{"compound": "beta-SnSe", "space_group": "Cmcm", "method": "rev-vdW-DF2", "average volume per atom [A^3/atom]": 26.8, "experiment": "SnSe (Fm-3m): volume = 27.27 Å³/atom (diffraction)"}
{"compound": "orthorhombic MnCd₃S₃Se", "space_group": "Amm2, no. 38", "system": "ε_biax = +2% in the (001) plane", "method": "MACE-MPA-0 (machine-learned potential)", "average volume per atom [A^3/atom]": 26.4}
{"compound": "tetragonal PtSnO₄", "space_group": "I4₁md, no. 109", "method": "DFT-r2SCAN", "average volume per atom [A^3/atom]": 11.6}
{"compound": "hexagonal Ni₂BaSi", "space_group": "P6₃/mmc, no. 194", "method": "DFT-HSE06", "average volume per atom [A^3/atom]": 19.6}
{"compound": "monoclinic ordered MgGeS₁.₅Se₀.₅", "space_group": "C2/m, no. 12", "method": "SevenNet-0 (machine-learned potential)", "average volume per atom [A^3/atom]": 19.5}
{"compound": "monoclinic Ag₂CoLa₄", "space_group": "C2/m, no. 12", "system": "at p = 6 GPa", "method": "DFT-r2SCAN", "average volume per atom [A^3/atom]": 24.3}
{"compound": "trigonal Cu₂ScYO₄", "space_group": "P3̄m1, no. 164", "system": "ε_biax = -3.6% in the (0001) plane", "method": "DFT-PBEsol", "average volume per atom [A^3/atom]": 13.2}
{"compound": "monoclinic ordered Mg₀.₅Zn₀.₅Pb₂SnSe₂S₂", "space_group": "Pm, no. 6", "system": "at p = 8 GPa", "method": "PET-MAD-S 1.6 (machine-learned potential)", "average volume per atom [A^3/atom]": 22.3}
{"compound": "rhombohedral BiKSTe", "space_group": "R3m, no. 160", "method": "SevenNet-0 (machine-learned potential)", "average volume per atom [A^3/atom]": 32.9}
{"compound": "tetragonal AuRhTa", "space_group": "I4mm, no. 107", "method": "N12", "average volume per atom [A^3/atom]": 16.1}
{"compound": "trigonal Pt₂Zr₂VS₁₀", "space_group": "P3̄m1, no. 164", "method": "r2SCAN+D3(BJ)", "average volume per atom [A^3/atom]": 20.0}
{"compound": "PdPtSi2", "space_group": "Pmc21", "method": "vdW-DF-C09", "average volume per atom [A^3/atom]": 15.0}